Computed values

| formula | space group | functional | remark | result | observed |
|---|---|---|---|---|---|
| cobalt(II) selenide (CoSe) | P63/mmc | SevenNet-0 (machine-learned potential) | - | cell volume per atom 14.5 Å³/atom | volume 15.12 Å³/atom (diffraction) |
| ordered Ge0.5Si0.5C | P3m1 | DFT (PBEsol) | without LO-TO splitting | highest-frequency Γ mode without LO–TO splitting 798 cm^-1 | - |